First-principles data

Ni3S2 (space group R32) by PBE -> enthalpy of formation -0.4 eV atom⁻¹ [measured: formation enthalpy -216 kJ/mol, or -0.4477 eV/atom (298 K)]
monoclinic copper(II) fluoride (space group P21/c) by PBE -> enthalpy of formation -1.5 eV atom⁻¹ [measured: formation enthalpy -538.9 kJ/mol (monoclinic, 298 K)]
CsInTe2 (space group C2/c) by LDA (remark: it relaxed far from the starting structure) -> enthalpy of formation -0.7 eV atom⁻¹
calcite-type vanadium borate (space group R-3c) by optB86b-vdW -> enthalpy of formation -2.5 eV atom⁻¹
YAuGe (space group P63mc) by HSE06, corrected for spin-orbit coupling -> enthalpy of formation -0.9 eV atom⁻¹
scandium aluminate perovskite by BLYP -> enthalpy of formation -3.4 eV atom⁻¹
alpha-thorium dicarbide (space group C2/c) by MACE-MPA-0 (a learned potential that was trained on PBE), at its own relaxed structure and not DFT's -> enthalpy of formation -0.2 eV atom⁻¹ [measured: formation enthalpy -117.2 kJ/mol (monoclinic, 298 K)]
Ca2Fe2O5 (space group Pnma) by LAK -> enthalpy of formation -2.5 eV atom⁻¹ [measured: formation enthalpy -2130.1 kJ/mol (298 K)]
AlB2-type terbium diboride by PBE+D3 -> enthalpy of formation -0.6 eV atom⁻¹
Sr2ZnSn2OS6 (space group P-421m) by rVV10 -> enthalpy of formation -1.3 eV atom⁻¹
Cu2NiSn (space group Fm-3m) by BEEF-vdW -> enthalpy of formation 0.0 eV atom⁻¹ [measured: Cu2NiSn (alloy, Fm-3m): formation enthalpy -56.39 kJ/mol (298 K, tin solution drop calorimetry)]
rock-salt magnesium oxide by revPBE -> enthalpy of formation -2.5 eV atom⁻¹ [measured: formation enthalpy -143.84 kcal/mol (periclase)]
Ba3Ho2P4S16 (space group Pbcn) by r2SCAN+D3 -> enthalpy of formation -1.4 eV atom⁻¹
Pb3Bi(PO4)3 (space group Cc) by rVV10 -> enthalpy of formation -2.0 eV atom⁻¹
LuAu2 (space group I4/mmm) by r2SCAN+D3 -> enthalpy of formation -0.9 eV atom⁻¹
weissbergite (thallium antimony sulfide) (space group P-1) by PBE+D3 -> enthalpy of formation -0.4 eV atom⁻¹
YAG (YAG) (space group Ia-3d) by r2SCAN0 -> enthalpy of formation -3.6 eV atom⁻¹ [measured: formation enthalpy -7177 kJ/mol (298 K, calorimetry)]
Heusler Co2TiSn (space group Fm-3m) by MACE-MPA-0 (a learned potential that was trained on PBE), at its own relaxed structure and not DFT's -> enthalpy of formation -0.4 eV atom⁻¹ [measured: formation enthalpy -154 kJ/mol (powder, 298 K, high-temperature direct synthesis calorimetry)]
cubic double perovskite barium yttrium tantalate by r2SCAN+rVV10 -> enthalpy of formation -3.5 eV atom⁻¹
α-arsenic telluride by MS2 -> enthalpy of formation 0.0 eV atom⁻¹ [measured: formation enthalpy -0.0781 eV/atom (298 K)]
BiVO2(SeO3)2 (space group P21/c) by r²SCAN -> enthalpy of formation -1.4 eV atom⁻¹
beta-Ga2Se3 (space group Cc) by LAK -> enthalpy of formation -0.7 eV atom⁻¹ [measured: Ga2Se3 (cubic, F-43m): formation enthalpy -0.8474 eV/atom (298 K)]
AgBiP2S6 (space group P-1) by vdW-DF3-opt2 -> enthalpy of formation -0.3 eV atom⁻¹
orthorhombic lanthanum ferrite (space group Pnma) by r²SCAN -> enthalpy of formation -2.8 eV atom⁻¹ [measured: formation enthalpy -1351 kJ/mol (compiled experimental thermochemistry)]